Calculated properties

[PBE+D2] monoclinic CoMnOS [Cm, no. 8]: calculated VBM–CBM gap = 0.00 eV
[HSE] tetragonal Pb2SSe3Sn2 [I4/mmm, no. 139], at 0.5 GPa: calculated VBM–CBM gap = 0.00 eV
[GGA-PBE] ScN [P63mc], on the lattice of InN: calculated VBM–CBM gap = 2.78 eV; vs expt.: unstrained ScN (Fm-3m): band gap 0.9 eV
[HSE06@PBE] KYHf2O6 [P4/mmm]: calculated VBM–CBM gap = 4.92 eV
[SCAN] orthorhombic Hf3O8Ti [Cmmm, no. 65]: calculated VBM–CBM gap = 2.02 eV
[HSE06@PBE] β-BiKP2Se6: calculated VBM–CBM gap = 2.61 eV
[SCAN] cubic potassium chlorostannate: calculated VBM–CBM gap = 2.93 eV
[HSE06@PBE] orthorhombic BaHfO6SrZr [Pmmm, no. 47], on the lattice of BaCaHfZrO6: calculated VBM–CBM gap = 5.28 eV
[PBE+D3(BJ)] trigonal NbS3TeW [P3m1, no. 156], -3% biaxial strain in the (0001) plane, other dimensions held: calculated VBM–CBM gap = 0.00 eV
[GLLB-SC] vacancy-ordered double perovskite Cs2SnCl6 [Fm-3m], -1.5% biaxial strain in the (001) plane: calculated VBM–CBM gap = 4.94 eV; vs expt.: unstrained Cs2SnCl6 (cubic vacancy-ordered perovskite, Fm-3m): optical gap 4.4 eV (powder, optical absorption)
[HSE06@PBE] cubic BaBiNaO6Zr [F-43m, no. 216], +1.2% biaxial strain in the (001) plane: calculated VBM–CBM gap = 2.63 eV
[revTPSS] HgF [I4/mmm]: calculated VBM–CBM gap = 1.24 eV